DFT (r2SCAN) predicts that Sc2AlSi in Amm2, no. 38 has an EFG tensor eigenvalue Vzz for Al of 1.10 ×10²¹ V/m², an Al-site field-gradient asymmetry parameter of 0.17, a magnitude of the Al quadrupole coupling constant of 3.89 MHz, a highest NQR transition frequency for Al of 1.16 MHz, an EFG tensor eigenvalue Vzz for Si of -0.80 ×10²¹ V/m² and a Si-site field-gradient asymmetry parameter of 0.48.
r2SCAN+U gives Li3Mn2O5 in P-1, no. 2 a me* (DOS) of 3.7 m0, a Nc at 300 K of 1.8e+20 per cm³, an energy of the next same-spin conduction band above the lowest conduction band of 0.10 eV, a hole mass of 13 m0, a density-of-states mass md* for holes of 9.7 m0 and an effective valence band density of states (300 K) of 7.6e+20 per cm³.
DFT (r2SCAN) predicts that antiperovskite Ce3AlN in Pm-3m has a L* (CIELAB colour) of 79, a CIELAB a* (+ red, − green) of -1, a CIELAB b* of 15 and a chroma C* of 15.
DFT (r2SCAN) gives Bi2CuNbO6 in P21/c, no. 14 an effective mass of electrons at an angle of 18° to the crystallographic c axis of 0.56 m0, an electron effective mass me* along the b direction of 0.62 m0 and an effective electron mass at 18° to the a* axis of 1.6 m0.
DFT (r2SCAN) gives Sr3P2O2S6 in P-3m1 a me* (DOS) of 0.59 m0, a Nc at 300 K of 1.1e+19 per cm³, a gap to the next-higher conduction band of 0.97 eV, a hole mass of 0.79 m0, a density-of-states mass md* for holes of 1.3 m0 and an effective valence band density of states (300 K) of 3.6e+19 per cm³.
r2SCAN+rVV10 gives AgGaTe2 in P21/c, no. 14 a dE_g/dP of 39.8 meV/GPa, a calculated hydrostatic deformation potential of the gap (dE_g/dlnV) of -1.70 eV, a calculated slope of the minimum direct gap vs. ln(V/V0) of -2.55 eV and a B of 42.6 GPa. Experiment gives AgGaTe2 (I-42d) a bulk modulus of 41.21 GPa (powder).
DFT (r2SCAN) predicts that Y5CuGa4 in P4/mmm, no. 123 has a DOS at EF of 0.59 per eV per atom.
r2SCAN+rVV10 gives Cu2AsTe4 in P-42m, no. 111 a DOS at EF of 0.57 per eV per atom.